DFT results

When Hf (P63/mmc) is measured, the band gap is 0 eV (a metal, no gap). Calculations on omega-phase hafnium metal with PBE yield a calculated band gap E_g of 0.00 eV.
In experiments on GeO2 (rutile, P42/mnm), the band gap is 4.68 eV (10 K, optical absorption). With PBE+D3(BJ), we obtain for α-cristobalite germanium oxide a calculated band gap E_g of 3.29 eV.
With HSE06+D3(BJ), we obtain for In5P2As2Sb (I-4m2) a calculated band gap E_g of 0.59 eV.
With PBE, we obtain for AsGa3Sb2 (I-4m2) (on the lattice of Al3AsSb2) a calculated band gap E_g of 0.00 eV.
With PBE0, we obtain for Pb4SSeTe2 (P3m1) a calculated band gap E_g of 2.04 eV.
Experiment gives SiC (4H, P63mc) at ambient pressure a band gap of 3.2 eV (300 K). With PBE0@PBE, we obtain for 4H-carborundum (at 10 GPa) a calculated band gap E_g of 3.86 eV.
Calculations on cubic silver tantalate (-1% biaxial strain in the (001) plane) with GW (G0W0 from PBE) yield a calculated band gap E_g of 2.70 eV.
With HSE03, we obtain for CuH2NaS2 (Pccm) (-0.5% biaxial strain in the (010) plane) a calculated band gap E_g of 2.78 eV.
Measurements on unstrained GaSb (zinc blende, F-43m) find a band gap of 0.73 eV (300 K, direct). With PBE, we obtain for zinc-blende GaSb (F-43m) (+1.6% biaxial strain in the (110) plane) a calculated band gap E_g of 0.00 eV.
Measurements on SiO2 (P3221) find a band gap of 9.0 eV (quartz, approximate). With PBE, we obtain for alpha-quartz silicon(IV) oxide a calculated band gap E_g of 5.68 eV.
Experiment gives NdNiO3 (insulating perovskite, P21/c) at ambient pressure a band gap of 0.2 eV (optical measurement). Calculations on NdNiO3 (Pm-3m) (at 3 GPa) with PBEsol yield a calculated band gap E_g of 0.00 eV.
Calculations on Rb2HfClI5 (I4mm) (at 2 GPa) with LAK yield a calculated band gap E_g of 2.26 eV.
Calculations on an ultrathin sheet of cadmium monoxide (CdO) (+2.4% biaxial strain in its plane) with rSCAN yield a calculated band gap E_g of 0.26 eV.
Calculations on Br2ClRb (P4/mmm) with HSE06@PBE yield a calculated band gap E_g of 2.86 eV.
Experimentally, Al0.5Ga1.5O3 (alloy, monoclinic beta, C2/m) has a band gap of 5.15 eV (film, XPS energy loss onset). Calculations on Ga3AlO6 (R3) (+3.6% uniaxial strain along [11-20]) with HSE06@PBE yield a calculated band gap E_g of 4.77 eV.
With HSE06@PBE, we obtain for MgO4SiZn (Imma) (+2.4% uniaxial strain along [010]) a calculated band gap E_g of 5.02 eV.
Calculations on AuLiO8Re2 (I-4) with PBEsol yield a calculated band gap E_g of 1.19 eV.
With GW (G0W0 from PBE), we obtain for B2NP (P-4m2) (-2.4% biaxial strain in the (001) plane) a calculated band gap E_g of 1.22 eV.
Calculations on N4TaV3 (Pmm2) with PBEsol yield a calculated band gap E_g of 0.00 eV.
With HSE06@PBE, we obtain for AsLiN4NaP (I-4) (+1.5% uniaxial strain along [001]) a calculated band gap E_g of 5.45 eV.
Calculations on AsCoINi (P3m1) with rev-vdW-DF2 yield a calculated band gap E_g of 0.00 eV.
Calculations on ordered Mg0.5Cd0.5Cl2 (P2/m) with HSE06@PBE yield a calculated band gap E_g of 5.16 eV.
Calculations on ordered InP0.8As0.2 (Cm) with HSE06@PBE yield a calculated band gap E_g of 1.00 eV.
Calculations on Cl6PRbTi2 (P4/mmm) (on the lattice of RbZr2PCl6) with LDA yield a calculated band gap E_g of 0.00 eV.